ordered Mg$_{0.2}$Zn$_{0.8}$O(100) (I$\bar{4}$, tetragonal) (7.2 Å thick layer) was studied in r2SCAN, where its computed lowest direct band-gap energy E$_{dir}$ equals 1.761 eV. When Mg0.2Zn0.8O (alloy, Fm-3m) is measured, the smallest direct gap is 4.73 eV (film, abstract says band gap).
Within SevenNet-0 (machine-learned potential), YScTa$_{2}$O$_{8}$ (P2, monoclinic) is found to have an arithmetic mean of the Voigt and Reuss shear moduli of 53.85 GPa, a Young's modulus E in the Hill approximation of 143.7 GPa, a VRH Poisson's ratio of 0.334, an isotropic aggregate V$_{P}$ of 5.621 km/s, a polycrystalline shear wave velocity of 2.805 km/s and a Θ$_{D}$ (elastic) of 402.5 K.
The (010) surface of TaNb (Cmme) (9.4 Å film) was studied in SevenNet-0 (machine-learned potential), where its surface energy equals 2.39 J/m².
Within PET-OMAD-S (machine-learned potential), the (010) surface of HfTiSi4 (Amm2) (3.6 Å film) is found to have a surface energy of 2.10 J/m².
MnFe2Ni9 (P-3m1) was studied in MEAM (force field), where its frequency of the lowest Γ-point optical mode (negative values denote imaginary frequencies) equals 132.5 1/cm.
Within PBE, a neutral O interstitial in Rb2PtI6 (Fm-3m) (36-atom cell) (remark: doubtful: the moment doesn't fit the electron count, so bands are partly filled on this k-mesh) is found to have a total magnetic moment per cell of 1.873 μB and a highest spin moment of any atom of 1.192 μB.
Within LAK, ordered Sn$_{0.5}$Si$_{0.5}$O$_{2}$(010) (Cmmm, orthorhombic) (12.9 Å thick layer) is found to have a computed lowest direct band-gap energy E$_{dir}$ of 2.458 eV.
The (110) surface of ZrTi2N2O (I4mm) (4.4 Å film) was studied in PET-OMAD-S (machine-learned potential), where its surface energy equals 1.08 J/m².
Li$_{4}$C$_{2}$PN$_{3}$(110) (Amm2, orthorhombic) (8.0 Å thick layer) was studied in PBEsol, where its surface energy equals 0.13 J/m².
Zn incorporated on the Ga sublattice (site 1 of 3) in Ga$_{3}$Sn (Cm, monoclinic) (site fraction 1/24) was studied in PBEsol, where its D(E) averaged from about 0.4 eV below to about 0.4 eV above E$_{F}$ equals 0.293 states/eV per atom.
wurtzite CdTe(11$\bar{2}$0) (11.5 Å thick layer) was studied in HSE06@PBE, where its computed E$_{gap}$ equals 2.20 eV. Experimentally, CdTe (P63mc) has a band gap of 1.47 eV (film, UV-Vis absorption).
Within PBE, CoPtGeSi(100) (P2$_{1}$, monoclinic) (4.8 Å thick layer) is found to have a ⟨d$_{NN}$⟩ of 2.379 Å, a film thickness t from the outermost nuclear positions of 3.164 Å and a minimum interatomic distance of 2.357 Å.